First-principles data

| Formula | Space group | Case | Functional | Remark | Highest phonon wavenumber at q = 0 (without LO–TO splitting) [1/cm] | expt. |
|---|---|---|---|---|---|---|
| In2Al4N5P | P3m1 | - | HSE06 | without LO-TO splitting | 818 | - |
| Ba4Se3Te | I4/mmm | - | r²SCAN | without LO-TO splitting | 130 | - |
| double perovskite Ba2ZnWO6 | - | - | HSE06 | without LO-TO splitting | 838 | highest zone-centre phonon = 822 cm⁻¹ (powder, Raman) |
| 1T-HfSe2 | P-3m1 | ε_[1-100] = +1.6%, uniaxial | HSE06+D3 | without LO-TO splitting | 225 | - |